crystal, symmetry, case, method, calculated Eg^dir [eV], experiment
Ga₂InN₃, R3, "under biaxial strain of +2.4% in the (0001) plane, other dimensions fixed", rev-vdW-DF2, 0.426, -
ordered In₀.₂₅Ga₀.₅Al₀.₂₅As, Cm, in the unit cell of InGa₂AlP₄, rSCAN, 1.121, -
MoRe₂S₅Se, -, nanosheet, WC, 0.547, -
BiSnSbTe₄, -, nanosheet, PBE0@PBE, 1.554, -
tetragonal spinel lithium zinc niobate, -, "+1.6% [001] uniaxial strain, lateral dimensions fixed", DFT (PBEsol), 2.954, -
gallium nitride, -, +3% equibiaxial strain in (0001), HSE06@PBE, 2.480, "unstrained GaN (wurtzite, P63mc): band gap 3.4 eV (optical)"
TiGeO₄, P4̄2₁m, in the unit cell of SnGeO₄, AM05, 1.094, -
high quartz (silica), -, "+3% [0001] uniaxial strain, lateral dimensions fixed", HSE06@PBE, 7.508, "unstrained SiO2 (P42/mnm): optical gap 8.75 eV (single crystal, 290 K, optical absorption threshold)"
Ti₂Si₃C₅, P3m1, -0.5% [0001] uniaxial strain, DFT-LDA, 1.154, -
alpha-dipotassium carbonate, P6₃/mmc, -1.5% [0001] uniaxial strain, DFT (PBE), 3.365, -
Cu₂Ag₂OS, Cmm2, -1% [100] uniaxial strain, B3LYP, 2.235, -
barium stannate, Cmmm, in the unit cell of PbSnO₃, optB88-vdW, 0.664, "unstrained BaSnO3 (cubic perovskite, Pm-3m): smallest direct gap 3.57 eV (single crystal, 300 K, STEM-EELS)"
wurtzite aluminum phosphide, -, -, DFT (PBE), 2.352, AlP (F-43m): smallest direct gap 3.56 eV (300 K)
Sc₂O₂Se, I4/mmm, -, rSCAN, 2.526, -
LiO₄Br, -, nanosheet, HSE06 hybrid DFT, 5.725, -
TaBiBa₂O₆, Pmm2, +1.5% equibiaxial strain in (100), vdW-DF2, 2.192, "TaBiBa2O6 (R-3): band gap 3.2 eV (film, 40 nm, optical absorption)"